Computed values

## Co5Ge in P21/m
r2SCAN results
bulk modulus: 188 GPa

## RuCa2O5 in C2
r2SCAN results
calculated least direct gap: 0.54 eV

## LuNbO3 in P21
r2SCAN results
net moment: 0.00 μB/atom

## Au2BaS2 in I4_1/amd
HSE06 results
calculated band gap: 2.56 eV
expt.: band gap 2.49 eV

## AgLiAt2 in P-42_1m
r2SCAN results
energy of formation: -0.64 eV/atom

## YScF6 in Pmn21
r2SCAN results
energy of formation: -4.35 eV/atom

## Nb2SiO7 in C2/c
r2SCAN+rVV10 results
density: 4.51 g/cm³
energy above competing phases: 37 meV/atom
cohesive energy: 6.76 eV/atom

## CuNiS4 in P21/c
r2SCAN results
bulk modulus: 91 GPa

## SnCuW2 in F-43m
r2SCAN results
energy of formation: 0.57 eV/atom

## Ba3Fe2O8 in C2/m
r2SCAN results
energy of formation: -2.20 eV/atom

## Hg3CaAs6O18Br2 in P-1
r2SCAN+rVV10 results
bulk modulus: 52 GPa

## FeCo4Pt2Ga in Amm2
r2SCAN results
energy of formation: -0.17 eV/atom

## Hf2ScO6 in P-62m
r2SCAN results
lowest optical vibration at Γ: 88 cm⁻¹
highest vibration at Γ, without the longitudinal shift: 696 cm⁻¹

## Sr5VSb4 in P-6m2
r2SCAN results
volume: 35.7 Å³/atom

## iron oxybromide in Pca2_1
r2SCAN+U results
shear modulus: 9 GPa
Young's modulus: 23 GPa

## LiB2C5N in Pnma
the RPA on formation and cohesion (on r2SCAN's orbitals) results
formation energy by the RPA: -0.35 eV per atom
cohesive energy by the RPA: 6.23 eV per atom

## CrMnF7 in C2
r2SCAN+U+rVV10 results
density: 3.77 g/cm³
energy above competing phases: 30 meV/atom

## Ta17CrN9 in P1
r2SCAN results
bulk modulus: 279 GPa

## MnMgF6 in R-3
r2SCAN results
energy to give off F2: 4.29 eV per molecule
mass that the first step gives off as F2: 9.8 %

## Ac2SiO5 in P2_1/c
HSE06 results
calculated least direct gap: 5.57 eV

## PtSr2PI in R3m
HSE06 results
calculated band gap: 0.00 eV

## Ga3Sc2N5 in P3m1, no spin
r2SCAN results
volume: 11.4 Å³/atom

## BaCsSi2NH6F22 in P1
G₀W₀@r2SCAN results
least direct gap by G0W0 from r2SCAN: 10.62 eV
excess of the least direct gap over the band gap by G0W0 from r2SCAN: 0.01 eV

## MnCaSiO5 in C2/c
r2SCAN results
remark: not an altermagnet
spin polarisation of a current along its best direction: 0.00 %
largest altermagnetic splitting: 0.00 eV
mean altermagnetic splitting: 0.000 eV